Calculated properties

MACE-MPA-0 (machine-learned potential) run on AgMnTiSe₄ (Imma) finished: compression modulus = 56 GPa
MACE-MPA-0 (machine-learned potential) run on La2Fe4RhB4 (Fmmm) finished: Hill shear modulus = 56.89 GPa, aggregate Young's modulus Y (VRH) = 151.5 GPa, Hill-averaged Poisson ratio = 0.332, polycrystalline longitudinal elastic wave velocity vl = 5.453 km s⁻¹, transverse elastic wave velocity in the polycrystal = 2.738 km s⁻¹, Debye temperature derived from elastic moduli = 390.1 K
r²SCAN run on FeCuO₃ (R3̄) finished: max. atomic spin moment ms = 2.223 μ_B
GGA-PBEsol run on alpha-AgGaO2 (R-3m), +1.6% uniaxial strain along [0001] finished: V/N = 12 Å³/atom; vs observed: unstrained AgGaO2 (Pna21): volume = 13.59 Å³/atom (293 K, diffraction)
HSE run on Sc₂InGaO₆ (R3), +0.75% [112̄0] uniaxial strain finished: computed Eg^dir = 4.871 eV
HSE12s run on NpS (Fm-3m), +2.4% biaxial strain in the (001) plane (remark: doubtful: the cells may be in different spin or electronic states, so their differences needn't come from the stated change) finished: magnetic moment per atom = 2.2 Bohr magnetons per atom
mBEEF run on C₂H₆Mg (P2₁/c) finished: computed Eg^dir = 4.627 eV
GGA-PBEsol run on ZrNi₄Sb (F4̄3m), -1.2% (001) biaxial strain finished: N(E) within ~0.2 eV of EF = 0.639 states/eV per atom, spin polarization near the Fermi level = -31.21 %, max. atomic spin moment ms = 0.250 μ_B, elastic strain energy = 2.173 meV/atom, ⟨σ∥⟩ (tension positive) = -2.199 GPa
HSE run on L10 iron platinum (P4/mmm), P = 8 GPa finished: magnetic moment per atom = 1.8 Bohr magnetons per atom; vs observed: FePt (P4/mmm) at ambient pressure: net moment = 1.7 μB/atom
PBEsol+DMFT run on ReRh₅Ni₂ (I4/mmm) finished: computed energy gap = 0.0 eV
rev-vdW-DF2 run on Ca₂La₂Pd₂CuAg (Cm), P = 1 GPa finished: N(E) within ~0.2 eV of EF = 0.682 states/eV per atom
LDA run on In2O3 (Pbcn), +1.2% shear strain between [001] and [010] (remark: doubtful) finished: hole eff. mass (directional harmonic avg.) = 2.003 m0
GGA-PBEsol run on MgAg₂Zn (P4/mmm) (remark: doubtful) finished: mean magnitude of the group velocity on the Fermi surface = 12.47 10⁵ m/s
r2SCAN+SOC run on V₂WGe₂ (P4/mbm) finished: computed energy gap = 0.0 eV
r²SCAN run on chalcopyrite silver thioaluminate (I4̄2d) finished: V/N = 21 Å³/atom; vs observed: volume = 20.80 Å³/atom (diffraction)
HSE run on Sc₅PdSn₄ (P4/mmm) (remark: doubtful: it includes the strain energy of another functional's geometry) finished: enthalpy of formation = -0.7 eV per atom
PBEsol+DMFT run on Y₆NiGe₂ (P6̄2m) finished: maximum long-time d-shell magnetic moment in the paramagnetic phase = 0.071 μ_B, largest equal-time local magnetic moment of any d shell = 1.047 μ_B, quasiparticle mass enhancement factor m*/mb = 1.030
mBEEF run on Ca₄SiGeO₈ (Cmmm) finished: V/N = 11 Å³/atom
HISS run on Zr₂InN MAX phase, -0.5% [0001] uniaxial strain finished: computed energy gap = 0.0 eV
r²SCAN run on Hf₂TiVO₈ (Pmm2) finished: a-axis lattice constant = 3.832 Å, lattice constant b = 3.904 Å, lattice constant c = 10.02 Å, mass density = 6.468 g cm⁻³, average nearest-neighbor distance = 1.963 Å, shortest V–neighbor distance in the first coordination shell = 1.883 Å
WC run on Pd₃Pb₄ (R3̄m) finished: N(E) within ~0.2 eV of EF = 0.436 states/eV per atom
mBJ run on CdSe (R3m) finished: hole eff. mass (directional harmonic avg.) = 0.410 m0; vs observed: CdSe (P63mc): hole mass = 0.6 m_e
HSE06+D3 run on C10H34N4Rb2O22P4 (P-1) (remark: doubtful) finished: electron band mass = 5.31 m0
LDA run on Rh7Cd (Fm-3m) finished: N(E) within ~0.2 eV of EF = 1.261 states/eV per atom